GGA-PBEsol predicts that Ga2Al2As3Bi (R3m) has a heat of formation of -0.22 eV atom⁻¹.

r²SCAN predicts that Mo3Au2 (I4/mmm) (constrained to the Ta3Au2 lattice) has a DOS within ~0.2 eV of EF of 0.638 states/eV per atom.

HSE predicts that PdNi2InSb (P3m1) (remark: without LO-TO splitting) has a highest-frequency Γ mode without LO–TO splitting of 272 cm⁻¹.

SCAN predicts that CsGeSb (P3m1) has a heat of formation of -0.29 eV atom⁻¹.

LDA predicts that Zr3N2 (R-3m) (uniaxially strained by +1.2% along [1-100]) has a DOS within ~0.2 eV of EF of 0.522 states/eV per atom.

AM05 predicts that Nb2Ni (I4/mcm) has an atomic volume of 15.3 Å³/atom.

PET-OMAD-S (machine-learned potential) gives V5Ru (Cmmm) a bulk modulus B0 of 204 GPa.

GGA-PBEsol gives Ga4Al2N5Sb (P3m1) an atomic volume of 13.5 Å³/atom.

rVV10 predicts that Sn3TeS2Se3 (P3m1) (remark: without LO-TO splitting) has a highest-frequency Γ mode without LO–TO splitting of 288 cm⁻¹.

SCAN gives FeB (P-6m2) (+2.25% biaxial strain parallel to (11-20)) an atomic volume of 8.2 Å³/atom. When unstrained FeB (Pnma) is measured, the volume is 8.23 Å³/atom (300 K, diffraction).

PBEsol0 gives CuAgZnSiSTe3 (P1) (-0.8% biaxial strain parallel to (001)) (remark: doubtful: the k-points may have missed a band edge, or a crossing of bands) a calculated direct band gap of 1.745 eV.

r²SCAN gives Ag3PS4 (Pmn2_1) (+1% biaxial strain parallel to (100)) a longest S bond length in the first coordination shell of 2.073 Å and a lattice strain perpendicular to the (100) planes of -1.108 %.